Simulation summary

| compound | symmetry | system | theory | remark | result | experiment |
|---|---|---|---|---|---|---|
| β-silver telluride | P21/c, monoclinic | - | revPBE | doubtful | density of states within about 0.4 eV of the Fermi level 0.068 states/eV per atom | - |
| tungsten disulfide (WS2) | - | atomically thin sheet, uniaxial strain of +0.5% in the sheet plane, transverse to the shortest primitive vector | DFT (PBE) | - | electron affinity 3.94 eV | - |
| Cu2Mn2AsSb | P4mm | - | DFT (PBE) | not the ground state | net magnetic moment 1.19 μB/atom | - |
| Mg5Zn2O7 | C2/m, monoclinic | - | DFT (PBEsol) | - | volume 9.5 Å³/atom | - |
| TiGeO4 | Cmmm, orthorhombic | +2% biaxial strain in (100), no Poisson relaxation | PBE+U | - | energy relative to the unstrained cell 13.63 meV/atom; mean in-plane stress, positive in tension 9.854 GPa | - |
| BaSr2Ti3O9 | P-3m1, trigonal | - | mBJ | - | hole mass (harmonic mean over directions) 1.365 m_e | - |
| Al2PAs | R3m, rhombohedral | - | DFT (PBE) | without LO-TO splitting | highest zone-center phonon frequency 408 cm-1 | - |
| H2HgSiO4 | Pm, monoclinic | - | MACE-MPA-0 (machine-learned potential) | - | volume 9.2 Å³/atom | - |
| PtAu | P-6m2, hexagonal | - | r2SCAN meta-GGA | - | longitudinal speed of sound in a polycrystal 3.697 km/s; transverse speed of sound in a polycrystal 1.553 km/s; elastic Debye temperature 205.7 K | - |
| Pt3PdGe2Si2 | Pm, monoclinic | ε_biax = -0.75% in the (010) plane | r²SCAN+rVV10 | - | density of states within about 0.2 eV of the Fermi level 0.242 states/eV per atom | - |
| Tl6VO5 | I4mm, tetragonal | - | PBE+U | - | lattice constant a 7.519 Å; lattice constant c 11.62 Å | - |
| In5Sn | R32 | - | MACE-MPA-0 (machine-learned potential) | without LO-TO splitting | highest zone-center phonon frequency 94 cm-1 | - |
| Ge7C | P-43m, cubic | ε_biax = +3% in the (001) plane | DFT (PBEsol) | doubtful | energy relative to the unstrained cell 14.34 meV/atom | - |
| hafnium trisulfide (HfS3) | P21/m, monoclinic | +4.5% biaxial strain in (001), no Poisson relaxation | PBE+D3(BJ) | without LO-TO splitting | highest zone-center phonon frequency 517 cm-1 | unstrained HfS3 (P21/m): highest zone-centre phonon 525 cm⁻¹ (Bu diatomic S-S stretch, infrared transmission) |
| hexagonal La2O3 | P-3m1 | - | DFT (PBEsol) | doubtful | mean electron effective mass 1.28 m_e | - |
| WZr3Te8 | P-6m2, hexagonal | - | rVV10 | doubtful: differences from other cells or methods may come from unequal k-meshes, smearings or other settings | elastic constant C44 6.30 GPa | - |
| TiO2 | Pbcn | on the lattice of GeO2 | PBE+rVV10L | - | calculated smallest direct gap 2.690 eV | unstrained TiO2 (anatase, I41/amd): smallest direct gap 3.98 eV (experiment quoted from earlier work) |
| AgCu3Ni2Sn2 | Pmm2, orthorhombic | - | PET-OMat-S (machine-learned potential) | - | bulk modulus 116 GPa | - |
| Li3CuCr2F12 | P-3 | - | r2SCAN meta-GGA | - | largest spin moment on one atom 2.600 μB | - |
| indium phosphide (InP) | Pa-3, cubic | - | CHGNet 0.3.0 (machine-learned potential) | without LO-TO splitting | highest zone-center phonon frequency 196 cm-1 | InP (F-43m): highest zone-centre phonon 304 cm⁻¹ (at room temperature, by Raman scattering, on a single crystal) |
| AlGa2N3 | P3m1, trigonal | - | r2SCAN meta-GGA | - | elastic constant C33 427.3 GPa; elastic constant C44 100.3 GPa; Poisson's ratio (Hill average) 0.255; Vickers hardness (empirical estimate) 17.88 GPa; longitudinal speed of sound in a polycrystal 8.320 km/s; transverse speed of sound in a polycrystal 4.773 km/s | - |
| LaAg2Al3 | P6/mmm, hexagonal | - | DFT (PBEsol) | - | density of states within about 0.2 eV of the Fermi level 0.300 states/eV per atom; shear modulus (Hill average) 54.64 GPa; Young's modulus (Hill average) 137.0 GPa; elastic constant C11 155.1 GPa; elastic constant C12 55.15 GPa; elastic constant C13 58.36 GPa | - |
| W2CrO9 | Cmmm, orthorhombic | at the lattice parameters of W2MoO9 | vdW-DF2 | - | density of states within about 0.4 eV of the Fermi level 0.271 states/eV per atom; spin polarisation near the Fermi level -20.64 %; largest spin moment on one atom 0.177 μB | - |
| SrTi2SnS6 | P4/mmm, tetragonal | - | PET-OMAD-S (machine-learned potential) | - | volume 20.8 Å³/atom | - |
| BaPbSn2O6 | Amm2, orthorhombic | ε_biax = +0.5% in the (001) plane | r2SCAN meta-GGA | - | hole mass (harmonic mean over directions) 1.437 m_e; energy relative to the unstrained cell 0.684 meV/atom; mean in-plane stress, positive in tension 1.560 GPa | - |
| B2NP | P3m1 | +1% uniaxial strain along [1-100], other dimensions held | MACE-MPA-0 (machine-learned potential) | - | energy relative to the unstrained cell 0.777 meV/atom; uniaxial stress, positive in tension 2.759 GPa | - |
| GeSb2Te4 | - | sheet | DFT (PBEsol) | - | mean electron effective mass 0.11 m_e | - |
| InCl3 | - | sheet | GLLB-SC | doubtful | hole mass (harmonic mean over directions) 1.469 m_e | - |
| Mo4FeCoB4 | P4/m, tetragonal | +2% biaxial strain in (110), no Poisson relaxation | DFT (PBE) | - | density of states within about 0.2 eV of the Fermi level 0.593 states/eV per atom; spin polarisation near the Fermi level -13.94 %; largest spin moment on one atom 1.920 μB; energy relative to the unstrained cell 16.83 meV/atom; mean in-plane stress, positive in tension 12.77 GPa | - |
| VWO5 | I4mm | - | PET-MAD-S 1.6 (machine-learned potential) | without LO-TO splitting | highest zone-center phonon frequency 980 cm-1 | - |
| Cu2CdSnO4 | C2/m, monoclinic | +2% biaxial strain in (001), no Poisson relaxation | PBEsol+U | - | energy relative to the unstrained cell 10.43 meV/atom; mean in-plane stress, positive in tension 6.032 GPa | - |
| AgO4I | I-42m | - | PBE+D3(BJ) | - | lattice constant a 5.219 Å; density 5.052 g/cm³ | AgO4I (I41/a): density 5.57 g/cm³ |